Crystal, Space group, Method, Bulk modulus [GPa], measured
manganese(II) metasilicate (MnSiO3), Pbcn, r²SCAN+U, 94, MnSiO3 (clinopyroxene P21/c): bulk modulus 102 GPa
Pb3Zn3WO6(PO4)2, P321, r2SCAN, 85, -
Zr4SnS8, R-3m, r2SCAN, 43, -
Ca4CoNi2C5, C2/m, r2SCAN, 83, -
SrRh, P6_3/mmc, r2SCAN, 59, -
Zr5Pb3As, P63/mcm, r2SCAN, 109, -
Na2MnRh2S6, C2/m, r2SCAN, 54, -
dipotassium diselenide (K2Se2), P-62m, r²SCAN+rVV10, 19, -
gallium monotelluride (GaTe), R3m, r²SCAN+rVV10, 26, GaTe (C2/m): bulk modulus 36.1 GPa (high-pressure diffraction)
MgTiNi2Sb2, I-42d, r2SCAN, 116, -
SrNiPdAl5, Imm2, r2SCAN, 83, -
La3Ga2Ge3, Cmcm, r2SCAN, 71, -